Computed values

barium hexaferrite (P63/mmc, hexagonal) | PBE0 | lattice parameter a: 5.889 Å | cell parameter along the c axis: 23.161 Å; vs experiment: a = 5.892, c = 23.198 Å (298 K, XRD)
Cu2SrO2 (I41/amd, tetragonal) | MS2 | lattice parameter a: 5.455 Å | cell parameter along the c axis: 9.789 Å; vs experiment: a = 5.48, c = 9.82 Å
V2Ba2Te2O11 (P21/m, monoclinic) | vdW-DF3-opt2 | lattice parameter a: 7.460 Å | b: 7.664 Å | cell parameter along the c axis: 9.552 Å | β angle: 93.57 °
WOF4 (P-1) | BLYP (remark: it relaxed far from the starting structure) | lattice parameter a: 10.144 Å | b: 12.898 Å | cell parameter along the c axis: 13.102 Å | unit cell angle ∠(b, c): 111.55 ° | β angle: 86.10 ° | angle between the a and b axes: 87.89 °
alpha-GeSe (Pnma) | r2SCANh | lattice parameter a: 11.236 Å | b: 3.788 Å | cell parameter along the c axis: 4.642 Å; vs experiment: a = 10.828, b = 3.834, c = 4.382 Å (orthorhombic Pnma, 300 K, Pnma setting, powder XRD, on the paper's own axes)
antifluorite rubidium oxide | MS2 | lattice parameter a: 6.714 Å; vs experiment: a = 6.74 Å (fluorite, X-ray diffraction)
hexagonal close-packed lutetium | AM05 | lattice parameter a: 3.459 Å | cell parameter along the c axis: 5.380 Å; vs experiment: a = 3.505, c = 5.549 Å (α, hP2, 298 K)
SnGa4Ba4Se12 (P-421c, tetragonal) | r2SCAN+D4 | lattice parameter a: 13.699 Å | cell parameter along the c axis: 6.500 Å; vs experiment: a = 13.607, c = 6.51 Å (153 K, diffraction)
Ga4Pb4GeS12 (P-421c, tetragonal) | vdW-DF2 | lattice parameter a: 13.213 Å | cell parameter along the c axis: 6.391 Å; vs experiment: a = 12.673, c = 6.128 Å (293 K, diffraction)
K3B6O10Br (R3m) | HSE06 | lattice parameter a: 10.101 Å | cell parameter along the c axis: 8.979 Å; vs experiment: a = 10.115, c = 8.859 Å (single crystal)
lithium triniobate (P21/c, monoclinic) | PBE | lattice parameter a: 7.584 Å | b: 5.065 Å | cell parameter along the c axis: 15.488 Å | β angle: 106.97 °; vs experiment: a = 7.456 Å (powder X-ray diffraction, on the paper's own axes)
SbO2 (Pna21) | optB88-vdW | lattice parameter a: 5.524 Å | b: 4.882 Å | cell parameter along the c axis: 11.904 Å; vs experiment: a = 5.436, b = 4.81, c = 11.76 Å (diffraction, on the paper's own axes)
Yb3K6P5S20 (C2/c, monoclinic) | revPBE | lattice parameter a: 28.308 Å | b: 13.149 Å | cell parameter along the c axis: 26.277 Å | β angle: 118.16 °
stibnite-type bismuth sulfide | vdW-DF-cx | lattice parameter a: 11.155 Å | b: 3.978 Å | cell parameter along the c axis: 10.970 Å; vs experiment: a = 11.354, b = 3.991, c = 11.188 Å (diffraction, on the paper's own axes)
Cs4GeP4Se12 (Pca21, orthorhombic) | PBE (remark: it relaxed far from the starting structure) | lattice parameter a: 15.420 Å | b: 7.792 Å | cell parameter along the c axis: 25.419 Å; vs experiment: a = 14.327, b = 7.62, c = 24.63 Å (293 K, diffraction, on the paper's own axes)
CdHgSBr (Cmmm, orthorhombic) | PBEsol | lattice parameter a: 9.566 Å | b: 16.546 Å | cell parameter along the c axis: 5.387 Å